DFT results

crystal, symmetry, case, measured, theory, remark, work function [eV]
marcasite-type iron diselenide (100) surface, "Pnnm, no. 58", 7.1 Å film, -, WC, doubtful, 4.90
HfZrN2 (001) surface, "Pmmn, no. 59", 5.5 Å film, -, r²SCAN, -, 3.71
HfTiN2 (010) surface, "Pmmn, no. 59", 8.8 Å film, -, PBE, -, 2.38
NbWSe4, "Cm, no. 8", "sheet, 2 layers", -, r²SCAN, -, 5.56
Ti2Sb (001) surface, "I4/mmm, no. 139", 14.8 Å film, -, PBE, -, 3.54
NbWS4, "Cm, no. 8", "sheet, 1 layer", -, r2SCAN+rVV10, -, 6.07
tantalum(III) nitride, -, "(11-20) film, about 7 Å thick, with W for the outermost Ta", -, RPBE, -, 4.61
TiTaSi4, F222, "(110) surface, 4.1 Å film", -, PBE, -, 3.89
BeSiCTe, R3m, "sheet, 2 layers", -, LDA, doubtful, 5.20
TiNbSi4 (010) surface, "Amm2, no. 38", 5.3 Å film, -, PBE, -, 4.65
IrCoGeSi, -, "(100) film, about 14 Å thick (on the ordered crystal's own axes)", -, RPBE, -, 4.45
TiTa2N3, I4/mmm, "(001) surface, 13.0 Å film", -, PBEsol, -, 3.04
breithauptite (nickel monoantimonide), "P6_3/mmc, no. 194", "(11-20) slab, 3.9 Å film", -, r2SCAN+rVV10, -, 4.44
graphite (carbon), "P6_3/mmc, no. 194", "sheet, 1 layer", "C (P63/mmc): work function 4.8 eV (film, 7 layers, Kelvin probe force microscopy in ultra-high vacuum)", LDA, doubtful, 4.49
B32 sodium thallide (001) surface, -, 11.2 Å film, -, PBE, -, 2.52
nickel monohydride, -, "(001) film, about 7 Å thick, with Co for the outermost Ni", -, AM05, -, 4.80
NiFe (11-20) surface, "P-6m2, no. 187", 8.6 Å film, -, LDA, -, 4.65
Zr3MoC4 (010) surface, "C2/m, no. 12", 8.1 Å film, -, r2SCAN+rVV10, -, 3.31
Fe4B3 (001) surface, "C2/c, no. 15", 3.7 Å film, -, PBE, -, 4.46
NiCoB2 (001) surface, "P2_1/m, no. 11", 16.0 Å film, -, r²SCAN, -, 4.59
TaMoSe2S2, "Cm, no. 8", "sheet, 2 layers", -, r2SCAN+rVV10, doubtful, 5.63
TiW, Cmmm, "(100) surface, 9.4 Å film", -, LDA, -, 4.07
iron monoselenide, "P4/nmm, no. 129", "sheet, 1 layer", "FeSe (P4/nmm): work function 5.05 eV (on the (001) face, by laser photoemission, on a cleaved crystal)", rev-vdW-DF2, doubtful, 4.57
GaBi, P4/nmm, "(001) surface, 14.1 Å film", -, PBEsol, -, 4.35